{"compound": "Cr2Te2BrI", "space_group": "Pmm2, orthorhombic", "system": "ferromagnetic", "method": "HSE03", "largest spin moment on one atom [μB]": 3.336}
{"compound": "Rb2LiCrI6", "space_group": "P-3m1, trigonal", "system": "under biaxial strain of -1.5% in the (0001) plane", "method": "MS0", "largest spin moment on one atom [μB]": 3.002}
{"compound": "Ba2MnSe4", "space_group": "I4/mmm, tetragonal", "method": "HSE06 hybrid DFT", "remark": "not the ground state", "largest spin moment on one atom [μB]": 3.842}
{"compound": "LaMnSbO6", "space_group": "P312", "method": "PBEsol+SOC", "largest spin moment on one atom [μB]": 2.691, "largest orbital moment on one atom, in size [μB]": 0.022}
{"compound": "O'3-NaNiO2", "space_group": "C2/m", "method": "r2SCAN+rVV10", "largest spin moment on one atom [μB]": 0.847, "expt.": "ordered moment 1 μB (monoclinic Jahn-Teller distorted layered structure, powder, for Ni, neutron diffraction)"}
{"compound": "NaTbSe2", "space_group": "R-3m, rhombohedral", "system": "under biaxial strain of +1.5% in the (11-20) plane", "method": "GGA-PBEsol", "largest spin moment on one atom [μB]": 5.757, "energy relative to the unstrained cell [meV/atom]": 2.639, "mean in-plane stress, positive in tension [GPa]": 1.159}
{"compound": "CaNiO2", "space_group": "Pmmn, orthorhombic", "system": "external pressure of 2 GPa", "method": "GGA-PBEsol", "largest spin moment on one atom [μB]": 1.481}
{"compound": "MoAg2", "space_group": "Immm, orthorhombic", "method": "r2SCAN+D3(BJ)", "remark": "doubtful", "largest spin moment on one atom [μB]": 0.991}
{"compound": "CrPSiO", "space_group": "Pmc2_1, orthorhombic", "system": "up-down-up-down spin configuration", "method": "AM05", "largest spin moment on one atom [μB]": 3.211, "energy relative to the parallel start [meV per Cr atom]": -199.1}
{"compound": "RbNa2MnO4", "space_group": "I-4, tetragonal", "method": "PBEsol+SOC", "largest spin moment on one atom [μB]": 1.578, "largest orbital moment on one atom, in size [μB]": 0.034}
{"compound": "SrCoPdO6", "space_group": "P-31m, trigonal", "system": "+1% [0001] uniaxial strain", "method": "r2SCAN meta-GGA", "largest spin moment on one atom [μB]": 1.136, "uniaxial stress, positive in tension [GPa]": 0.867}
{"compound": "CuMnO2", "space_group": "P-1", "method": "LDA+U", "largest spin moment on one atom [μB]": 3.667, "expt.": "ordered moment 3.05 μB (triclinic, magnetically ordered, powder, for Mn, earlier neutron diffraction)"}
{"compound": "Eu2H3I", "space_group": "P-3m1", "method": "r2SCAN meta-GGA", "largest spin moment on one atom [μB]": 6.567}
{"compound": "Mn3WO6", "space_group": "R-3", "system": "-1.5% uniaxial strain along [11-20], other dimensions held", "method": "Hartree-Fock", "remark": "not the ground state", "largest spin moment on one atom [μB]": 4.726, "expt.": "unstrained Mn3WO6 (Ni3TeO6-type, R3): ordered moment 4.2 μB (for Mn, 5 K, neutron powder diffraction)"}
{"compound": "VNi2S6", "space_group": "C2/m, monoclinic", "method": "HSE12s", "largest spin moment on one atom [μB]": 1.623}
{"compound": "Na2CuF4", "space_group": "P2_1/c, monoclinic", "system": "under biaxial strain of +2.4% in the (010) plane", "method": "vdW-DF", "largest spin moment on one atom [μB]": 0.661, "energy relative to the unstrained cell [meV/atom]": 3.361, "mean in-plane stress, positive in tension [GPa]": 1.576}
{"compound": "HfZrVS6", "space_group": "R3, rhombohedral", "method": "HSE06+D3(BJ)", "largest spin moment on one atom [μB]": 1.497}
{"compound": "Mo3VS8", "space_group": "P-6m2, hexagonal", "method": "HSE06+D3(BJ)", "largest spin moment on one atom [μB]": 1.109}
{"compound": "Cs2MnF4", "space_group": "I4/mmm", "method": "vdW-DF", "largest spin moment on one atom [μB]": 4.654}
{"compound": "CdMnS2", "space_group": "Cm, monoclinic", "method": "SCAN", "largest spin moment on one atom [μB]": 4.296}
{"compound": "Rb4RuO4", "space_group": "C2/m, monoclinic", "system": "at the lattice parameters of Cs4RuO4", "method": "r2SCAN meta-GGA", "largest spin moment on one atom [μB]": 1.347}
{"compound": "In3TiCu2O6", "space_group": "C2/m, monoclinic", "method": "GGA-PBEsol", "remark": "doubtful: the result may have an error that comes from the set-up or the analysis", "largest spin moment on one atom [μB]": 0.219}
{"compound": "double perovskite Ba2LuRuO6", "system": "R-3 before relaxation", "method": "HSE12", "remark": "not the ground state", "largest spin moment on one atom [μB]": 2.194, "expt.": "ordered moment 2.06 μB (for Ru, by neutron diffraction)"}
{"compound": "Na2ScTiO4", "space_group": "P2/m, monoclinic", "system": "under biaxial strain of +2.4% in the (001) plane", "method": "TASK", "largest spin moment on one atom [μB]": 0.914}
{"compound": "PbMnWO6", "space_group": "P312, trigonal", "system": "magnetic configuration: parallel", "method": "r2SCAN meta-GGA", "largest spin moment on one atom [μB]": 2.818}
{"compound": "CuAgBiF8", "space_group": "Cm", "system": "-1.5% uniaxial strain along [100]", "method": "HSE06 hybrid DFT", "largest spin moment on one atom [μB]": 0.810}
{"compound": "ilmenite NiTiO3", "space_group": "R-3", "method": "vdW-DF-cx", "largest spin moment on one atom [μB]": 1.483, "expt.": "ordered moment 2.2 μB (trigonal, for Ni, 4.2 K)"}
{"compound": "Cd2Mn2SeTe3", "space_group": "P3m1", "method": "HSE06 hybrid DFT", "largest spin moment on one atom [μB]": 4.555}
{"compound": "VAu2", "space_group": "Cmcm, orthorhombic", "method": "MS-PBEl", "largest spin moment on one atom [μB]": 2.030}
{"compound": "CoFCl", "space_group": "P21/m", "system": "spins up-up-down-down", "method": "HSE06 hybrid DFT", "largest spin moment on one atom [μB]": 2.697, "energy relative to the parallel start [meV per Co atom]": -4.379}
{"compound": "C10H24Cu2N4O8", "space_group": "P-1, triclinic", "system": "external pressure of 0.5 GPa", "method": "PBEsol+U+SOC", "remark": "not the ground state", "largest spin moment on one atom [μB]": 0.665, "largest orbital moment on one atom, in size [μB]": 0.075}
{"compound": "NaCuMnSe2", "space_group": "Cm, monoclinic", "method": "r2SCAN meta-GGA", "largest spin moment on one atom [μB]": 4.249}